DFT results

compound	symmetry	system	theory	mean atomic volume [Å³ per atom]	experiment
ε-Ti2N	-	-	SevenNet-l3i5 (machine-learned potential)	12.4	volume 12.37 Å³/atom (diffraction)
Cd2MgN2	I4/mmm	-	SevenNet-l3i5 (machine-learned potential)	15.7	-
Al2VSbO8	P3m1	1 + 1 superlattice	optB88-vdW	23.2	-
ordered PbSnSeTe0.5S0.5	P4/mmm	1/1 superlattice	SevenNet-l3i5 (machine-learned potential)	29.6	-
ordered NbMo0.5W0.5SSe3	Pmm2	1/1 superlattice	r2SCAN+rVV10	20.8	-
AuCuPd	P2/m	1/1 superlattice	PET-OMat-S (machine-learned potential)	15.2	-
4H-Ag	-	-	MACE-MPA-0 (machine-learned potential)	18.0	volume 18.04 Å³/atom (diffraction)
CsSnIBr2	P4/mmm	-	PET-OMat-S (machine-learned potential)	44.0	-
TiGeO4	I-4m2	1/1 superlattice	LDA	10.7	-
CsNaTe	P4/nmm	-	PET-MAD-S 1.6 (machine-learned potential)	40.1	-
Co2NiPtGe2Si2	Pmm2	1/1 superlattice	SCAN	12.6	-
CsSnI2Br perovskite	P4/mmm	-	PET-OMat-S (machine-learned potential)	46.9	-